Calculated properties

crystal  space group  case  functional  remark  volume [A^3/atom]  experimental value
hexagonal Pt2Ge  P6_3/mmc, no. 194  -  AM05  -  15  -
CsCl-type CoHf  -  under 4 GPa pressure  MACE-MPA-0 (machine-learned potential)  not the ground state  15  CoHf (Pm-3m) at ambient pressure: volume 15.84 Å³/atom (diffraction)
tetragonal ZrHfC2O8  I-4m2, no. 119  under 3 GPa pressure  SevenNet-0 (machine-learned potential)  -  10  -
monoclinic AlGa6InN8  Cm, no. 8  uniaxial [100] strain of -1.5%  GFN1-xTB (tight binding)  -  13  -
tetragonal SnZrCa2O6  P4/mmm, no. 123  under 2.5 GPa pressure  GGA-PBE  -  13  -
tetragonal Sn4SSe3  P4/mmm, no. 123  -  revTPSS  -  26  -
Pt2SSe3  P-1  -  optB88-vdW  doubtful: it relaxed to a cell whose proportions differ from the given one's by over 8%  22  -
β-HfNCl  -  under biaxial strain of +1.5% in the (0001) plane  PBE+D3(BJ)  -  17  -
orthorhombic CrCuBa2F8  Fmmm, no. 69  -  GGA-PBE  -  17  -
zinc-blende GaSb  F-43m  -  r²SCAN  -  29  -
rhombohedral Al2BiLaO6  R32, no. 155  -  GGA-PBE  -  11  -
cubic InAg  Pm-3m, no. 221  -  PBEsol+D3(BJ)  -  19  -